DFT results

Formula  Space group  Case  Functional  Remark  Result  experiment
Ni2CoSi6  I4/mmm  at 3 GPa  GGA-PBE  -  average DOS within approximately ±0.2 eV of the Fermi level 0.142 states/eV per atom  -
MoW2S4Se2  -  atomically thin sheet, +1% biaxial strain in its plane  GGA-PBEsol  doubtful  ionization energy 5.87 eV  -
TiFe2PbO6  R3  -  CHGNet 0.3.0 (machine-learned potential)  without LO-TO splitting  highest Γ-point phonon frequency 602 cm^-1  -
Fe3CoNi  Fmm2  -3.6% biaxial strain in the (100) plane  GGA-PBEsol  -  spin polarization ratio near the Fermi energy -40.33 %; highest spin moment of any atom 2.517 μB; strain energy 8.547 meV atom⁻¹; direction-averaged in-plane stress σ_ip (positive for tension) -2.515 GPa  -
Ni5PtFeMn  Amm2  -  PW91  -  magnetization M 1.21 μ_B/atom  -
GaP  R-3m  -  GGA-PBEsol  doubtful  low-frequency dielectric constant 13.8  GaP (F-43m): static permittivity = 11 (298 K)
ZnCu  Pm-3m  on the lattice of AuZn  GGA-PBE  -  average DOS within approximately ±0.2 eV of the Fermi level 0.288 states/eV per atom; avg. Fermi velocity v_F 13.07 10⁵ m/s  -
Al2GaInP4  Cm  -  LDA  -  E_form -0.47 eV/atom  -
ZnNiZr2Ge2  Immm  -0.8% biaxial strain in the (010) plane  GGA-PBE  -  average DOS within approximately ±0.2 eV of the Fermi level 0.419 states/eV per atom; strain energy 1.764 meV atom⁻¹; direction-averaged in-plane stress σ_ip (positive for tension) -1.977 GPa  -
YInSiMoS8  I-4m2  -  PET-MAD-S 1.6 (machine-learned potential)  -  lowest zone-center optical phonon frequency (negative if imaginary) -44.29 cm^-1  -
Ti2N2O  Cmc2_1  -1% uniaxial strain along [100]  LDA+U  doubtful  hole effective mass m_h* harmonically averaged over directions 1.933 m_e  -
ScSi2TaO8  I-4m2  -  r2SCANh  -  calculated minimum direct band gap 5.354 eV  -
MoS2  -  atomically thin sheet, +0.5% uniaxial strain along a shortest lattice vector  GGA-PBEsol  -  electron band mass 0.44 m_e  -
SnNi2Hf2  P4/mbm  +1% uniaxial strain along [001], other dimensions held  GGA-PBE  -  average DOS within approximately ±0.2 eV of the Fermi level 0.437 states/eV per atom; strain energy 0.961 meV atom⁻¹; tension-positive uniaxial stress 1.882 GPa  -
monoclinic ZrO2  P2_1/c  -  MACE-MPA-0 (machine-learned potential)  -  atomic volume 12.3 Å³ per atom  volume = 11.88 Å³/atom (diffraction)
Cd2SrAs2  P-3m1  -  PET-OMat-S (machine-learned potential)  -  atomic volume 26.5 Å³ per atom  -